Pt6 V1 W1 (space group P-6m2); hybrid DFT (HSE06); calculated bandgap 0.0 eV
TiV2Mo (space group Fm-3m); WC; calculated bandgap 0.0 eV
Te (space group P3_121); AM05; calculated bandgap 0.3 eV [experiment: band gap 0.33 eV (single crystal, 10 K, absorption edge fitted with exciton theory)]
Al1 As1 In2 P2 (space group Cm); PBE0; calculated bandgap 2.3 eV
YInO3 (space group Pnma); hybrid DFT (HSE06); calculated bandgap 4.3 eV [experiment: YInO3 (P63cm): band gap 3.8 eV (powder, diffuse reflectance edge)]
Bi1 O4 V1 (space group I4_1/a), cell parameters taken from InVO4; GW (G0W0@r2SCAN); calculated bandgap 2.6 eV
MgZn2S3 (space group P-3m1); r2SCAN+D3(BJ); calculated bandgap 1.1 eV
As1 Cd1 Ge1 Sb1 (space group Cc); LDA+SOC (remark: doubtful: so small a gap may close between the k-points); calculated bandgap 0.0 eV
Li2TlAsI6 (space group R-3); evGW0@PBEsol; calculated bandgap 3.0 eV
Be3 Cd1 S3 Se1 (space group Pmm2); hybrid DFT (HSE06); calculated bandgap 3.5 eV
ordered Si0.5Sn0.25Ge0.25 (space group Cc), +2% strain along [001], no Poisson relaxation; HSEsol; calculated bandgap 0.9 eV
Al3 P1 Sb2 (space group I-4m2), P = 6 GPa; LAK; calculated bandgap 1.4 eV
ordered PtSe1.2Te0.8 (space group P3m1), uniaxial strain ε = +1.5% along [11-20]; HSEsol; calculated bandgap 0.0 eV
Lu2 N2 O3 Sc2 (space group Cm); PBE0; calculated bandgap 3.8 eV
B1 YN, uniaxial strain ε = +1.5% along [001]; hybrid DFT (HSE06); calculated bandgap 1.1 eV [experiment: unstrained YN (Fm-3m): band gap 1.5 eV]
Pd2CuZn (space group P4mm); DFT-LDA; calculated bandgap 0.0 eV